Measurements on Rh2MnSn (Fm-3m) find a = 6.242 Å (L2_1 Heusler, 293 K).
Task: estimate the r²SCAN+D4 result for Heusler Rh2MnSn (No. 225).
Answer: unit-cell edge length a 6.233 Å

In the lab, Sr3Cu2Sc2O5S2 (I4/mmm) shows a = 4.076, c = 25.985 Å (diffraction).
Q: What does optB88-vdW give for Sr3Cu2Sc2O5S2 (No. 139)?
A: The unit-cell edge length a is 4.083 Å and the c lattice constant is 25.915 Å.